Formula & Space group & Case & Theory & Magnetic moment per atom [μB per atom] & measured \\
\hline
Fe$_2$CoNi$_3$ & P2/m & - & PBEsol & 1.47 & - \\
WPt$_2$Co & Cmmm & - & HSE06 & 0.60 & - \\
Gd$_2$Si$_2$O$_7$ & C2/m & under an applied pressure of 5 GPa & BEEF-vdW & 1.27 & - \\
CoZn$_3$Te$_4$ & P$\bar{4}$2m & - & PBEsol & 0.00 & - \\
L10 MnPd & P4/mmm & +1% isotropic strain within the (001) plane & r²SCAN+SOC & 0.00 & - \\
Ti$_3$Ir$_2$CoAl$_3$ & P$\bar{6}$2m & - & LDA & 0.02 & - \\
CoGe2 & Fm-3m & on the lattice of CoSi2 & LDA & 0.00 & - \\
1T-CrTe$_2$ & - & - & rVV10+SOC & 0.82 & saturation moment per atom = 0.7 μB (magnetisation) \\